Q: What does PBEsol+D3(BJ) give for Al2PAs (No. 156) (+2.4% biaxial strain in the (0001) plane)?
A: The volume is 22 Å³/atom.

Q: What does PW91 give for ZrSiS (zirconium silicon sulfide) (No. 129)?
A: The volume is 17 Å³/atom.
Experiment gives it a volume of 16.95 Å³/atom (diffraction).

Task: estimate the MACE-MPA-0 (machine-learned potential) result for Na6BiSbO8 (No. 3).
Answer: volume 13 Å³/atom

Q: What does AM05 give for CdHgSTe (P3m1) (+1.2% uniaxial strain along [0001])?
A: The volume is 30 Å³/atom.

Task: estimate the GGA-PBEsol result for NbTiO4 (No. 123) (+1.6% uniaxial strain along [001]).
Answer: volume 10 Å³/atom

Task: estimate the GGA-PBEsol result for BaAg2TiSe4 (No. 23) (-2% biaxial strain in the (010) plane).
Answer: volume 26 Å³/atom

Q: What does WC give for MgSnN2 (magnesium tin nitride) (No. 156) (-2% biaxial strain in the (0001) plane)?
A: The volume is 14 Å³/atom.

Q: What does PET-OMat-S (machine-learned potential) give for Ga5PSb4 (No. 123)?
A: The volume is 22 Å³/atom.